## scheelite-type O₄ScV, (101) surface
r2SCAN results
surface energy: 0.93 J/m2

## S₅Sc₄Se (Cm), temperature: 600, bands: hse06, carriers: electrons, doping: 19
derived from AMSET without the carriers' screening of phonons (r2SCAN's bands fitted to HSE06's, with spin-orbit coupling), and from the phonons' Boltzmann equation (r2SCAN) results
peak figure of merit with electrons at 600 K for the lattice scaled from 300 K: 0.228

## MgZr8 (I4/mmm), gap: HSE06
Meep, on PBEsol results
mask's difference in best focus between two pitches: 16.0 nm
contrast of the mask's dense lines: 93.1 %

## SSc₂Se₂ (C2/m)
Boltzmann equation in r2SCAN results
share of the lattice thermal conductivity that is tunnelling between modes at 300 K by the Boltzmann equation in r2SCAN: 4.98 %
ratio of the best direction's lattice thermal conductivity to the worst's at 300 K by the Boltzmann equation in r2SCAN: 1.16
lattice thermal conductivity in its worst direction at 300 K by the Boltzmann equation in r2SCAN: 3.91 W/(m K)
mean width of the phonons, as a share of their frequency, at 300 K by the Boltzmann equation in r2SCAN: 1.54 %
mean lattice thermal conductivity at 300 K by the Boltzmann equation in r2SCAN: 4.27 W/(m K)
mean lattice thermal conductivity in r2SCAN at 300 K in grains of 50 nm: 2.5 W/(m K)

## Al₉Ni₄Sc₁₁ (Cmmm)
r2SCAN results
energy of formation: -0.57 eV/atom

## B20 RuSi
r2SCANh results
computed band gap: 0.73 eV
lab value: band gap = 0.31 eV (activated resistivity)

## Ga₂MgN₄Sn (I4̄2m)
r2SCAN results
remark: without LO-TO splitting
top optical phonon: 668 cm-1

## Hg₃MgTe₄ (P4̄3m)
r2SCAN+rVV10 results
static permittivity: 18.0

## Sn₅Te₆ (R3̄m)
Boltzmann equation in r2SCAN+rVV10 results
share of the lattice thermal conductivity that is tunnelling between modes at 300 K by the Boltzmann equation in r2SCAN: 13.82 %
mean width of the phonons, as a share of their frequency, in r2SCAN with dispersion forces at 300 K: 1.9 %

## FeO₇P₂Sr (P2₁/c)
r2SCAN+U results
density: 3.73 g/cm³
energy above competing phases: -6 meV/atom

## Nb₂Se₉ (P1̄)
AMSET without the carriers' screening of phonons (r2SCAN's bands fitted to HSE06's, with spin-orbit coupling) results
mobility of electrons at 300 K by AMSET: 12 cm²/(V s)
peak power factor with electrons at 300 K by AMSET: 8.4 μW/(cm K²)
Seebeck coefficient with 10¹⁹ electrons per cm³ at 300 K by AMSET: -424 μV/K
peak figure of merit with electrons at 300 K for an assumed lattice: 0.21
mobility of electrons at 300 K by AMSET along the second-best axis: 7 cm²/(V s)
rate at which polar phonons scatter electrons in the pure crystal at 300 K: 101.5 per ps

## Mg₂Mn₃O₈ (P6₃mc)
r2SCAN+U results
bulk modulus: 158 GPa

## Ba₂BiIrO₆ (R3̄), (101̄) surface
r2SCAN results
surface energy: 0.69 J/m2

## As₃Ba₃OTa (Pnma)
Meep, on r2SCAN with the gap of HSE06 results
wire-grid extinction ratio at 365 nm: 15.4 dB
wire-grid transmittance at 365 nm: 72 %

## Ag₂SeSnTe₂ (Cmc2₁)
Boltzmann equation in r2SCAN+rVV10 results
mean width of the phonons, as a share of their frequency, at 300 K by the Boltzmann equation in r2SCAN: 8.00 %

## Ca₄CdS₅ (R3m)
r2SCAN results
volume: 29.8 Å³/atom

## NbTaW (Fmm2)
r2SCAN+rVV10 results
energy of formation: -0.03 eV/atom

## cubic perovskite GeO₃Sr
r2SCAN results
bulk modulus: 193 GPa
lab value: bulk modulus = 203 GPa (powder, synchrotron X-ray diffraction at 22-55 GPa)

## CdGeLi₂Te₄ (I4̄2m)
HSE06 results
computed least direct gap: 1.61 eV

## TiW₇ (P4/mmm)
the Boltzmann equation for a metal (r2SCAN, scaled by Ziman's formula, with PBEsol's spin-orbit correction) results
phonon-limited resistivity at 77 K by Ziman's formula in r2SCAN, with any correction for spin-orbit coupling: 0.71 μΩ cm

## BBaF₅ (Pmn2₁)
Boltzmann equation in r2SCAN results
mean width of the phonons, as a share of their frequency, at 300 K by the Boltzmann equation in r2SCAN: 19.34 %

## B₁₀Cs₂Na₂O₁₇ (C2/c), (201) surface
r2SCAN results
surface energy: 0.41 J/m2

## BaO₂Zn (P3₁21)
TASK results
computed band gap: 4.01 eV

## skutterudite Ir₂Se₃Sn₃, (0001) surface
r2SCAN results
surface energy: 0.98 J/m2